First-principles data

C6Cl4O2 (P21/c), at 4.5 GPa
functional: HSE06+D3(BJ)
mean atomic volume: 13.9 Å^3/atom
experiment: C6Cl4O2 (P21/c) at ambient pressure: volume 17.01 Å³/atom (100 K, diffraction)

HfSnSe2Te2 (P3m1)
functional: r2SCAN+D3(BJ)
mean atomic volume: 28.7 Å^3/atom

La₂GdO₄Cl (P4/mmm)
functional: SOGGA
mean atomic volume: 17.8 Å^3/atom

Ag₂ScO₄ (I4₁/a), +1% biaxial strain in the (001) plane
functional: r2SCAN
mean atomic volume: 11.7 Å^3/atom

Co₃GeTe₄ (I4̄2m), no spin
functional: PBEsol
mean atomic volume: 23.4 Å^3/atom

Ga₂Co₄MnV (R3̄m), -1.5% biaxial strain in the (0001) plane
functional: PET-OMat-S (machine-learned potential)
mean atomic volume: 11.7 Å^3/atom

SbB₂NAs₂ (Imm2)
functional: rev-vdW-DF2
mean atomic volume: 15.4 Å^3/atom

Pd₃Pt₃Y₂ (Pmmm)
functional: LAK
mean atomic volume: 18.3 Å^3/atom

C₁₆H₁₆N₂S₄ (P1̄), at 2 GPa
functional: HSE06+D3
mean atomic volume: 9.6 Å^3/atom

La₂C₂As₄ClF (Pm)
functional: PET-MAD-S 1.6 (machine-learned potential)
mean atomic volume: 25.8 Å^3/atom

Al₅Ni₃Pt₂ (P2/m), -1.2% uniaxial strain along [001]
functional: r2SCAN
mean atomic volume: 12.8 Å^3/atom

In₂Au₄Mg (I4/mmm)
functional: N12
mean atomic volume: 19.9 Å^3/atom

SnAl₅Ru₆ (Cmmm)
functional: r2SCAN
mean atomic volume: 13.8 Å^3/atom

C₂₂H₂₄S₂ (P1̄), at 0.5 GPa
functional: PET-OMat-S+D3(BJ) (machine-learned potential)
mean atomic volume: 8.7 Å^3/atom
experiment: C22H24S2 (P-1) at ambient pressure: volume 9.79 Å³/atom (300 K, diffraction)

Au4CuAg4 (I-42m)
functional: HSE06
mean atomic volume: 18.3 Å^3/atom

GaHg₂CuS₄ (I4̄2m)
functional: r2SCAN
mean atomic volume: 22.1 Å^3/atom

NbS2 (R-3m), +1.2% biaxial strain in the (0001) plane
functional: GFN1-xTB (tight binding)
mean atomic volume: 16.4 Å^3/atom

rock-salt YTe
functional: r2SCAN+SOC
mean atomic volume: 29.3 Å^3/atom
experiment: volume 28.30 Å³/atom (diffraction)

Mn3CoRuGe3 (P6322)
functional: PBEsol
mean atomic volume: 13.3 Å^3/atom

CuCo₃MoTa (R3m)
functional: HSE06
mean atomic volume: 13.2 Å^3/atom

Cu₆Sc₂Ge (C2/m), at 9 GPa
functional: r2SCAN
mean atomic volume: 13.5 Å^3/atom

VTi₃C₃N (R3m)
functional: SG4
mean atomic volume: 9.4 Å^3/atom

CuPbSrO₂F₂ (Cmcm)
functional: r2SCAN
mean atomic volume: 14.7 Å^3/atom

TiZrN₂ (C2/m), -3% uniaxial strain along [100]
functional: PET-OMat-S (machine-learned potential)
mean atomic volume: 10.8 Å^3/atom

Ru₅Ir (Cmmm), at 12 GPa
functional: MACE-MPA-0 (machine-learned potential)
mean atomic volume: 13.7 Å^3/atom

Cu2SnSe2Te (Imm2)
functional: r2SCAN
mean atomic volume: 25.0 Å^3/atom

ZnTiSc₂N (P4/mmm), -1.5% uniaxial strain along [001]
functional: PBEsol
mean atomic volume: 15.2 Å^3/atom

B2 TiRu (Pm-3m)
functional: SevenNet-l3i5 (machine-learned potential)
mean atomic volume: 14.7 Å^3/atom
experiment: volume 14.42 Å³/atom (diffraction)

In₃KI₄ (Cmmm)
functional: SevenNet-0 (machine-learned potential)
mean atomic volume: 46.6 Å^3/atom

Mo3Au2 (I4/mmm)
functional: HSE06
mean atomic volume: 16.4 Å^3/atom

HfSrO₃ (P4mm)
functional: SevenNet-0 (machine-learned potential)
remark: doubtful
mean atomic volume: 14.2 Å^3/atom

CaCsSbCl₆ (P312), +0.5% biaxial strain in the (0001) plane
functional: LDA
remark: doubtful: it relaxed to a cell whose proportions differ from the given one's by over 8%
mean atomic volume: 31.4 Å^3/atom